Calculated properties

1. C9H11NO3 [P1, triclinic]: r2SCAN+rVV10 mean atomic volume 9 Å³/atom [experiment: volume 9.32 Å³/atom (173 K, diffraction)]
2. Al1 Lu3 O1 [Pm-3m, cubic]: r²SCAN mean atomic volume 19 Å³/atom
3. Cu8Al [I4/mmm]: HSE mean atomic volume 12 Å³/atom
4. UGa [Cmmm], started as Cmmm: r²SCAN (remark: doubtful) mean atomic volume 20 Å³/atom [experiment: UGa (Cmcm): volume 21.03 Å³/atom (diffraction)]
5. ordered CrTeCl0.5I0.5 [Pmm2, orthorhombic]: r2SCAN+rVV10 mean atomic volume 27 Å³/atom
6. C8H6As2O2Te4 [P-1, triclinic], P = 1.5 GPa: BEEF-vdW (remark: doubtful: the cell isn't fully relaxed) mean atomic volume 17 Å³/atom
7. Mo1 P2 Re1 [P63/mmc, hexagonal]: r²SCAN mean atomic volume 14 Å³/atom
8. Ni4Au5 [I4/mmm]: GGA-PBEsol mean atomic volume 14 Å³/atom